Crystal & Case & expt. & Method & Lowest optical phonon at the zone centre (negative if imaginary) [cm⁻¹] & Mean lattice thermal conductivity at 300 K [W/(m K)] & Lattice thermal conductivity across the c axis at 300 K [W/(m K)] & Lattice thermal conductivity along the c axis at 300 K [W/(m K)] & Mean lattice thermal conductivity at 300 K with a single isotope of each element [W/(m K)] \\
\hline
cubic BAs & -1.2% biaxial strain in the (111) plane & unstrained BAs (F-43m): thermal conductivity = 2400 W/(m K) (295 K, nanosecond TDTR with no transducer), thermal conductivity = 1320 W/(m K) (295 K), thermal conductivity = 1160 W/(m K) (295 K, time-domain thermoreflectance) & GGA-PBEsol & 701.4 & 1217 & 1222 & 1208 & 1391 \\